Simulation summary

We ran DFT-PBEsol on lanthanum aluminum germanide (LaAl2Ge2) [P-3m1] and found that its near-Fermi-level density of states (DOS, window half-width ≈ 0.2 eV) is 0.366 states/eV per atom, its direction-averaged Drude plasma frequency is 4.401 eV, its unscreened plasma energy in the basal plane is 5.182 eV, its Drude plasma energy ħω_p along the c axis is 2.097 eV, its ⟨ρλ⟩ (orientational average) is 17.59 10⁻¹⁶ Ω m² and its in-plane ρλ product is 13.04 10⁻¹⁶ Ω m².

We ran PET-OMAD-S (machine-learned potential) on Sr4Te3S [Pm-3m] and found that its mean atomic volume is 34 Å³ per atom.

When the La-Zn compound LaZn [Pm-3m] ((110)-plane biaxial strain: -1.5%) is calculated with DFT (r2SCAN), the near-Fermi-level density of states (DOS, window half-width ≈ 0.2 eV) is 0.929 states/eV per atom, the avg. Fermi velocity v_F is 4.624 10⁵ m/s, the direction-averaged Drude plasma frequency is 5.248 eV and the ⟨ρλ⟩ (orientational average) is 10.81 10⁻¹⁶ Ω m².

We ran DFT-PBEsol on the Nb-Ir compound NbIr3 [Pm-3m] and found that its mean atomic volume is 15 Å³ per atom. Experimentally, it has a volume of 14.75 Å³/atom (diffraction).